Simulation summary

When V_Te in BiGaTe in Cm (Wyckoff position 2a (0.78, 0, 0.21)) is calculated with r²SCAN+rVV10 with HSE06 band edges, the (0/+2) charge transition level above the VBM is 0.08 eV, the (0/+2) charge transition level below the CBM is 1.42 eV, the (-1/0) charge transition level above the VBM is 0.84 eV, the (-1/0) charge transition level below the CBM is 0.66 eV, the (-2/-1) charge transition level above the VBM is 1.19 eV and the (-2/-1) charge transition level below the CBM is 0.30 eV.
When V_Mn^0 in MnSiN2 in Pna2_1 (at the Mn-rich extreme) is calculated with r2SCAN, the ΔE_f is 3.5 eV.
When the ZrS2 (0001) surface in P6_3mc (S-terminated, with Zr beneath, from the bulk band edges) is calculated with HSE06, the valence band maximum below the vacuum level is 6.9 eV. Experimentally, ZrS2 (P-3m1) has an ionisation energy of 6.9 eV (single crystal, (001) face, photoemission threshold).
When the KCuAlF6 (101) surface in Pnma (F-terminated, with Cu and K beneath) is calculated with r2SCAN, the surface energy σ is 0.5 J m-2.
We ran r2SCAN on the half-Heusler HoAuPb (110) surface (HoAuPb-terminated, with HoAuPb beneath) and found that its surface energy σ is 1.2 J m-2.
We ran r2SCAN on the Ba3Ga3Si (101) surface in Imm2 (Ba-terminated, with Si beneath and, on the other side, Ga-terminated, with Ba, Ga, Ba and Ga beneath) and found that its average surface energy is 0.71 J m-2 and its directionally averaged mean tensile surface stress f is 0.2 N/m.
We ran r2SCAN on the ScFe6Ga6 (010) surface in Immm (ScGa4-terminated, with Ga beneath) and found that its work function φ is 4.6 eV.
We ran r²SCAN+rVV10 with HSE06 band edges on Br_S in PtP2S6 in C2 (4c position, (x, y, z) = (0.24, -0.0, 0.76)) and found that its unpaired-spin count for q = +1 is 0.00, its unpaired-spin count for q = 0 is 1 and its unpaired-spin count for q = -1 is 0.00.
We ran r²SCAN with HSE06 band edges on Al_Si in ordered Ge0.5Si0.5O2 in P3_121 (remark: further charges may be stable) and found that its unpaired-spin count for q = 0 is 1 and its unpaired-spin count for q = -1 is 0.00.
When Sn_Sb in stibioclaudetite (SbAsO3) in P2_1/c (optimal growth conditions for forming the defect) is calculated with r²SCAN+rVV10 with HSE06 band edges, the defect formation energy with E_F halfway between the VBM and CBM is 1.37 eV.
When the BaFe2Se3 (100) surface in Pm (Se-terminated, with Ba beneath, from the bulk band edges) is calculated with r²SCAN+rVV10, the valence band maximum below the vacuum level is 5.2 eV.
When MnPd12Ag3 in P4/mmm is calculated with r2SCAN, the atomic volume is 15 Å^3/atom.
We ran HSE06 on Ag on La's site in La3AgO6 in P2/m (site 2n at 0.39 0.5 0.23) and found that its (-1/0) charge transition level above the VBM is 1.94 eV and its (-1/0) charge transition level below the CBM is 0.53 eV.
We ran r2SCAN on a chemically disordered alloy of ScRu1.5Mn0.5 in P6_3/mmc and found that its mixing energy per atom (ΔE_mix) is -69.0 meV/atom, its regular-solution interaction parameter is -0.552 eV per shared site, its calculated density is 7.69 g/cm3 and its volume expansion relative to Vegard's rule is -1.0 %.
We ran r²SCAN with HSE06 band edges on As_Se in LiTbSe2 in R-3m and found that its unpaired-spin count for q = +3 is 0.00, its unpaired-spin count for q = +1 is 2, its unpaired-spin count for q = 0 is 1 and its unpaired-spin count for q = -1 is 0.00.
We ran r2SCAN on the ordered Sn0.875Ge0.125O2 (010) surface in Immm (terminated by 4 O, with Sn7GeO8 beneath, from the bulk band edges) and found that its valence band maximum below the vacuum level is 8.0 eV.